First-principles data

In experiments on unstrained RbMnSb (P4/nmm), the ordered moment is 4.22 μB (powder, for Mn, 9.9 K, neutron diffraction). We ran DFT-r2SCAN on RbMnSb (P4/nmm) (on the lattice of CsMnSb) and found that its modulus of rigidity (Hill average) is 11.58 GPa, its polycrystalline Young's modulus (Hill) is 25.47 GPa, its largest atomic spin magnetic moment is 4.262 μ_B, its Hill-averaged Poisson ratio is 0.100 and its longitudinal wave velocity of the polycrystalline aggregate is 2.489 km s⁻¹.
We ran PET-OMat-S (machine-learned potential) on Nb2CrCo3 (P63/mmc) and found that its modulus of rigidity (Hill average) is 96.77 GPa, its polycrystalline Young's modulus (Hill) is 250.1 GPa, its elastic modulus C11 is 344.8 GPa, its elastic modulus C12 is 133.1 GPa, its elastic modulus C13 is 123.8 GPa and its elastic modulus C33 is 357.2 GPa.
When Fe3Co2Ni2 (Cm) is calculated with EAM (force field), the modulus of rigidity (Hill average) is 49.85 GPa and the polycrystalline Young's modulus (Hill) is 135.2 GPa.
When YLu2F9 (P-3m1) is calculated with DFT-PBEsol, the modulus of rigidity (Hill average) is 45.04 GPa, the polycrystalline Young's modulus (Hill) is 115.7 GPa, the elastic modulus C11 is 166.7 GPa, the elastic modulus C12 is 50.20 GPa, the elastic modulus C13 is 19.22 GPa and the elastic modulus C33 is 312.7 GPa.
We ran MACE-MPA-0 (machine-learned potential) on KVSe2 (C2/c) (remark: doubtful: it relaxed to a cell whose proportions differ from the given one's by over 8%) and found that its modulus of rigidity (Hill average) is 6.80 GPa and its polycrystalline Young's modulus (Hill) is 17.75 GPa.
When ilmenite-type magnesium metagermanate (on the lattice of MgTiO3) is calculated with DFT (LDA), the modulus of rigidity (Hill average) is 95.41 GPa, the polycrystalline Young's modulus (Hill) is 238.1 GPa, the elastic modulus C11 is 333.7 GPa, the elastic modulus C12 is 117.9 GPa and the elastic modulus C13 is 65.45 GPa.
We ran PET-OMat-S (machine-learned potential) on ordered SrGa1.5Al2.5 (P2) and found that its modulus of rigidity (Hill average) is 23.32 GPa and its polycrystalline Young's modulus (Hill) is 60.93 GPa.
We ran SevenNet-0 (machine-learned potential) on Nb6CN2 (P312) and found that its modulus of rigidity (Hill average) is 69.69 GPa, its polycrystalline Young's modulus (Hill) is 192.4 GPa, its elastic modulus C11 is 354.9 GPa, its elastic modulus C12 is 216.9 GPa, its elastic modulus C13 is 226.6 GPa and its elastic modulus C33 is 368.1 GPa.
When Sc2AlN3 (C2/m) is calculated with PET-MAD-S 1.6 (machine-learned potential), the modulus of rigidity (Hill average) is 169.5 GPa and the polycrystalline Young's modulus (Hill) is 399.4 GPa.
Experiment gives Fe4N (Pm-3m) a Young's modulus of 159 GPa (γ'). When tetrairon mononitride (Pm-3m) is calculated with SevenNet-l3i5 (machine-learned potential), the modulus of rigidity (Hill average) is 54.90 GPa, the polycrystalline Young's modulus (Hill) is 159.4 GPa, the elastic modulus C11 is 649.9 GPa, the elastic modulus C12 is 498.9 GPa, the elastic modulus C44 is 44.27 GPa and the Hill-averaged Poisson ratio is 0.452.
In the lab, Te (P3221) shows a shear modulus of 16.7 GPa (polycrystal, 298 K), a Young's modulus of 41.3 GPa and a Poisson's ratio of 0.33 (hexagonal). When trigonal tellurium is calculated with PBE+D3(BJ), the modulus of rigidity (Hill average) is 23.68 GPa, the polycrystalline Young's modulus (Hill) is 58.25 GPa, the energy difference ΔE with respect to the P3121 phase is 0.00 meV per atom and the Hill-averaged Poisson ratio is 0.230.
When Fe3Ni (Pm-3m) (on the lattice of Fe3Pt) is calculated with EAM (force field), the modulus of rigidity (Hill average) is 36.15 GPa, the polycrystalline Young's modulus (Hill) is 97.83 GPa, the elastic modulus C11 is 124.7 GPa, the elastic modulus C12 is 104.2 GPa, the elastic modulus C44 is 77.89 GPa and the Hill-averaged Poisson ratio is 0.353.
We ran MACE-MPA-0 (machine-learned potential) on Cu2InAlO4 (R-3m) and found that its modulus of rigidity (Hill average) is 44.03 GPa, its polycrystalline Young's modulus (Hill) is 118.7 GPa, its elastic modulus C11 is 172.8 GPa, its elastic modulus C12 is 82.12 GPa, its elastic modulus C13 is 87.14 GPa and its elastic modulus C33 is 379.7 GPa.
We ran DFT (LDA) on ZnSnPAs (P3m1) and found that its modulus of rigidity (Hill average) is 34.69 GPa, its polycrystalline Young's modulus (Hill) is 88.64 GPa, its elastic modulus C11 is 129.5 GPa, its elastic modulus C12 is 49.49 GPa, its elastic modulus C13 is 26.32 GPa and its elastic modulus C33 is 135.9 GPa.
When HfZr5N6 (P-6m2) is calculated with PET-OMat-S (machine-learned potential), the modulus of rigidity (Hill average) is 138.8 GPa, the polycrystalline Young's modulus (Hill) is 347.4 GPa, the elastic modulus C11 is 441.8 GPa, the elastic modulus C12 is 138.2 GPa, the elastic modulus C13 is 116.5 GPa and the elastic modulus C33 is 471.7 GPa.
When CSi5N8 (F-43m) is calculated with DFT-PBEsol, the modulus of rigidity (Hill average) is 219.0 GPa, the polycrystalline Young's modulus (Hill) is 533.2 GPa, the elastic modulus C11 is 585.4 GPa, the elastic modulus C12 is 178.9 GPa and the elastic modulus C44 is 230.2 GPa.
We ran PET-MAD-S 1.6 (machine-learned potential) on Li2RhAl (F-43m) and found that its modulus of rigidity (Hill average) is 38.54 GPa, its polycrystalline Young's modulus (Hill) is 100.0 GPa, its elastic modulus C11 is 109.3 GPa, its elastic modulus C12 is 69.18 GPa, its elastic modulus C44 is 59.58 GPa and its Hill-averaged Poisson ratio is 0.298.
We ran SevenNet-0+D3(BJ) (machine-learned potential) on InSb3Se2Te4 (R3m) and found that its modulus of rigidity (Hill average) is 8.87 GPa, its polycrystalline Young's modulus (Hill) is 24.91 GPa, its elastic modulus C11 is 58.02 GPa, its elastic modulus C12 is 41.78 GPa, its elastic modulus C13 is 34.72 GPa and its elastic modulus C33 is 51.98 GPa.
We ran PET-OMat-S (machine-learned potential) on Nb2WO6 (P42/mnm) and found that its modulus of rigidity (Hill average) is 60.58 GPa, its polycrystalline Young's modulus (Hill) is 167.0 GPa, its elastic modulus C11 is 316.7 GPa, its elastic modulus C12 is 217.4 GPa, its elastic modulus C13 is 174.9 GPa and its elastic modulus C33 is 298.4 GPa.
We ran DFT-PBEsol on Pb3CdTe4 (R-3m) and found that its modulus of rigidity (Hill average) is 19.28 GPa, its polycrystalline Young's modulus (Hill) is 50.97 GPa, its elastic modulus C11 is 72.07 GPa, its elastic modulus C12 is 33.71 GPa and its elastic modulus C13 is 38.07 GPa.
We ran PET-OMat-S (machine-learned potential) on AlNbC2 (P3m1) and found that its modulus of rigidity (Hill average) is 35.81 GPa, its polycrystalline Young's modulus (Hill) is 100.1 GPa, its elastic modulus C11 is 206.0 GPa, its elastic modulus C12 is 171.0 GPa, its elastic modulus C13 is 118.8 GPa and its elastic modulus C33 is 240.5 GPa.
When Li4ZrS3O (Cmc21) is calculated with SevenNet-l3i5 (machine-learned potential), the modulus of rigidity (Hill average) is 16.53 GPa, the polycrystalline Young's modulus (Hill) is 43.57 GPa, the Hill-averaged Poisson ratio is 0.318, the longitudinal wave velocity of the polycrystalline aggregate is 5.106 km s⁻¹, the transverse elastic wave velocity in the polycrystal is 2.639 km s⁻¹ and the Debye temperature from elastic constants is 335.8 K.
When InSc3O6 (Pm) is calculated with SevenNet-0 (machine-learned potential), the modulus of rigidity (Hill average) is 45.01 GPa, the polycrystalline Young's modulus (Hill) is 122.8 GPa, the Hill-averaged Poisson ratio is 0.364, the longitudinal wave velocity of the polycrystalline aggregate is 6.885 km s⁻¹, the transverse elastic wave velocity in the polycrystal is 3.180 km s⁻¹ and the Debye temperature from elastic constants is 454.8 K.
We ran EAM (force field) on Zr2PdNi (P4/mmm) (remark: doubtful: it relaxed to a cell whose proportions differ from the given one's by over 8%) and found that its modulus of rigidity (Hill average) is 40.67 GPa, its polycrystalline Young's modulus (Hill) is 110.9 GPa, its elastic modulus C11 is 170.4 GPa, its elastic modulus C12 is 104.8 GPa, its elastic modulus C13 is 127.9 GPa and its elastic modulus C33 is 162.6 GPa.
We ran MACE-MPA-0 (machine-learned potential) on Ba5Si3 (I4/mcm) and found that its modulus of rigidity (Hill average) is 12.30 GPa, its polycrystalline Young's modulus (Hill) is 32.10 GPa, its elastic modulus C11 is 44.92 GPa, its elastic modulus C12 is 20.14 GPa, its elastic modulus C13 is 20.74 GPa and its elastic modulus C33 is 35.16 GPa.
When LiTlIn2C2 (P-6m2) is calculated with PET-MAD-S 1.6 (machine-learned potential), the modulus of rigidity (Hill average) is 15.61 GPa, the polycrystalline Young's modulus (Hill) is 40.51 GPa, the elastic modulus C11 is 69.68 GPa, the elastic modulus C12 is 32.41 GPa, the elastic modulus C13 is 13.56 GPa and the elastic modulus C33 is 50.67 GPa.
We ran PET-OMat-S (machine-learned potential) on TaNbN2 (P-6m2) and found that its modulus of rigidity (Hill average) is 178.4 GPa, its polycrystalline Young's modulus (Hill) is 455.1 GPa, its elastic modulus C11 is 565.6 GPa, its elastic modulus C12 is 237.1 GPa, its elastic modulus C13 is 207.3 GPa and its elastic modulus C33 is 607.7 GPa.
We ran DFT-PBE on BaSr2MgGe2O8 (P-3m1) and found that its modulus of rigidity (Hill average) is 51.18 GPa, its polycrystalline Young's modulus (Hill) is 128.7 GPa, its elastic modulus C11 is 149.0 GPa, its elastic modulus C12 is 55.89 GPa and its elastic modulus C13 is 40.35 GPa.
We ran MACE-MPA-0 (machine-learned potential) on ordered MnS0.8Se0.2 (Cm) and found that its modulus of rigidity (Hill average) is 9.41 GPa, its polycrystalline Young's modulus (Hill) is 25.67 GPa, its Hill-averaged Poisson ratio is 0.364, its longitudinal wave velocity of the polycrystalline aggregate is 3.595 km s⁻¹, its transverse elastic wave velocity in the polycrystal is 1.664 km s⁻¹ and its Debye temperature from elastic constants is 194.7 K.
Experimentally, GaP (F-43m) has a shear modulus of 55.3 GPa (isotropic average of measured elastic constants), a Young's modulus of 140 GPa, a C11 of 140.5 GPa (cubic), a C12 of 62.53 GPa (zincblende, single crystal, 300 K, n-type, 1-8e16 cm-3) and a C44 of 70.3 GPa (cubic). When gallium monophosphide is calculated with DFT-r2SCAN, the modulus of rigidity (Hill average) is 57.42 GPa, the polycrystalline Young's modulus (Hill) is 141.9 GPa, the elastic modulus C11 is 141.0 GPa, the elastic modulus C12 is 63.77 GPa and the elastic modulus C44 is 74.93 GPa.
When NbSi6C7 (R3m) is calculated with SevenNet-0 (machine-learned potential), the modulus of rigidity (Hill average) is 102.8 GPa, the polycrystalline Young's modulus (Hill) is 264.1 GPa, the elastic modulus C11 is 354.6 GPa, the elastic modulus C12 is 137.2 GPa, the elastic modulus C13 is 112.5 GPa and the elastic modulus C33 is 409.4 GPa.
Experiment gives GeO2 (rutile structure, P42/mnm) at ambient pressure a C11 of 337.2 GPa (298 K), a C12 of 188.2 GPa (298 K), a C13 of 187.4 GPa (298 K) and a C33 of 599.4 GPa (298 K). Experiment gives GeO2 (tetragonal, P42/mnm) at ambient pressure a shear modulus of 150 GPa and a Young's modulus of 378 GPa. When argutite (germanium(IV) oxide) (at 5 GPa) is calculated with rigid-ion Morse (force field), the modulus of rigidity (Hill average) is 173.0 GPa, the polycrystalline Young's modulus (Hill) is 436.7 GPa, the elastic modulus C11 is 468.0 GPa, the elastic modulus C12 is 213.8 GPa, the elastic modulus C13 is 199.7 GPa and the elastic modulus C33 is 606.9 GPa.